AM05 gives Sr2LuSbO6 (C2/m) (remark: doubtful) an orientationally averaged effective hole mass (harmonic average) of 1.458 m₀.
BEEF-vdW predicts that Li2 Ti1 (P6/mmm, No. 191) has an elastic-constant Debye temperature T_D of 378.9 K.
DFT-PBEsol predicts that Ga4 P4 S1 Zn1 (R3m, No. 160) (+0.5% biaxial strain in the (11-20) plane) (remark: without LO-TO splitting) has a highest optical phonon frequency at Γ of 375 cm-1.
HSE06+D3 predicts that Cd2Al2Se5 (P-3m1) has a lowest zone-center optical phonon frequency (negative if imaginary) of 32.09 cm-1.
When unstrained TiSi2 (Fddd) is measured, the volume is 14.14 Å³/atom (diffraction). DFT (LDA) predicts that C54-TiSi2 (+2% biaxial strain in the (010) plane) has an atomic volume of 14.1 Å³ per atom.
DFT-HSE06 gives Hf2 N2 Te1 (Immm, No. 71) an atomic volume of 18.9 Å³ per atom.
r²SCAN-L predicts that Ba1 O8 Sr1 W2 (I-4m2, No. 119) has an atomic volume of 18.2 Å³ per atom.
DFT-PBEsol gives Mg1 Sc4 Zr1 (P4/mmm, No. 123) a stiffness matrix element C33 of 78.07 GPa, a stiffness matrix element C44 of 51.62 GPa, a Drude plasma energy ħω_p averaged over directions of 3.006 eV, an in-plane Drude plasma frequency of 3.348 eV, a ħω_p,c of 2.165 eV and a ρ × λ (directional average) of 15.31 10⁻¹⁶ Ω m².
rev-vdW-DF2 predicts that Lu1 Na1 S2 (R-3m, No. 166) (+1.5% biaxial strain in the (0001) plane) has an energy relative to the unstrained structure of 3.872 meV atom⁻¹ and a mean in-plane normal stress in the tension-positive convention of 1.884 GPa.
WC gives niggliite (PtSn) (-0.8% biaxial strain in the (11-20) plane) a density of states within about 0.2 eV of the Fermi energy of 0.373 states/eV per atom, a Fermi velocity averaged over the Fermi surface of 9.734 10⁵ m/s, an energy relative to the unstrained structure of 1.312 meV atom⁻¹ and a mean in-plane normal stress in the tension-positive convention of -1.334 GPa.
r²SCAN+SOC predicts that C3 Hf1 Mo1 Ta1 (Imm2, No. 44) has an enthalpy of formation of -0.61 eV/atom.
DFT-r2SCAN predicts that Al1 Ga2 Mo3 Sb3 (Fmm2, No. 42) has an atomic volume of 17.2 Å³ per atom.